Simulation summary

compound & symmetry & system & experiment & theory & volume per atom [A^3/atom] \\
\hline
Be4MnZn & F-43m & - & - & PET-OMat-S (machine-learned potential) & 10 \\
Zn6SSe5 & Cm & - & - & PET-OMAD-S+D3(BJ) (machine-learned potential) & 21 \\
In4GaAlP6 & Cm & -1.5% uniaxial strain along [100] & - & PET-MAD-S 1.6 (machine-learned potential) & 24 \\
RuCo & Pm & - & - & SevenNet-l3i5 (machine-learned potential) & 12 \\
Mg2Zn5O7 & R3m & at 4 GPa & - & LDA & 11 \\
AgCd2GaS4 & Pmn21 & - & volume 23.30 Å³/atom (293 K, diffraction) & PBEsol & 23 \\
Ga2PAs & Cm & - & - & PET-OMat-S+D3(BJ) (machine-learned potential) & 22 \\
bcc Cr & - & - & volume 11.99 Å³/atom (diffraction) & PBEsol & 11 \\
FeCoPtNi5 & P4/mmm & -1.2% uniaxial strain along [110] & - & EAM (force field) & 11 \\
HfTiN & Pmn2_1 & +0.8% uniaxial strain along [010] & - & PET-OMat-S (machine-learned potential) & 14 \\
PtPdTe2Se2 & Pm & - & - & MACE-MPA-0 (machine-learned potential) & 23 \\
LiTi2O4 spinel & - & +3% biaxial strain in the (001) plane & unstrained LiTi2O4 (Fd-3m): volume 10.55 Å³/atom (diffraction) & PET-MAD-S 1.6 (machine-learned potential) & 11 \\
NaLiCu2Se2 & Immm & - & - & PET-OMat-S+D3(BJ) (machine-learned potential) & 24 \\
Sr2TiRuO6 & P4/mmm & +3% biaxial strain in the (001) plane & - & PBE & 13 \\
Sc3Al2N5 & Immm & -0.5% biaxial strain in the (001) plane & - & PBEsol & 10 \\
GaAlN2 & R3m & -0.75% uniaxial strain along [11-20] & - & SevenNet-0+D3(BJ) (machine-learned potential) & 11 \\
beta-Co & - & started as fcc & volume 11.17 Å³/atom (diffraction) & LDA & 10 \\
GeHf2N4 & Pm & - & - & PET-MAD-S 1.6 (machine-learned potential) & 15 \\
SnSiO4 & F222 & - & - & PBE+D3(BJ) & 17 \\
InGa3Se2S2 & P3m1 & +1% uniaxial strain along [11-20] & - & PBE+D3(BJ) & 24 \\
SnGe9 & Imm2 & at 2 GPa & - & GFN1-xTB (tight binding) & 24 \\
GaAl2N3 & C222 & at 7.5 GPa & - & PET-OMat-S+D3(BJ) (machine-learned potential) & 10 \\
Hf3NbN4 & C2/c & - & - & PBE & 11 \\
CoNiF4 & Cmmm & - & - & SevenNet-0 (machine-learned potential) & 12 \\
ZrMoN2 & P-3m1 & -3% biaxial strain in the (0001) plane & - & PET-OMAD-S (machine-learned potential) & 10 \\
Cd4SSe2Te & Pm & - & - & PET-MAD-S 1.6 (machine-learned potential) & 29 \\
NbAs & I41md & - & volume 17.39 Å³/atom (diffraction) & PBEsol & 17 \\
WC & P6_3/mmc & at 10 GPa & WC (P-6m2) at ambient pressure: volume 10.38 Å³/atom (diffraction) & CHGNet 0.3.0 (machine-learned potential) & 10 \\
TaNbCN & P3m1 & - & - & SevenNet-l3i5 (machine-learned potential) & 11 \\
Ta2NbN3 & P-3m1 & - & - & PBE & 11 \\
PbAg2ZrTe4 & Cmm2 & - & - & PBE & 37 \\
scheelite ZrGeO4 & - & +2.25% uniaxial strain along [001] & unstrained ZrGeO4 (I41/a): volume 10.41 Å³/atom (diffraction) & PBEsol & 11 \\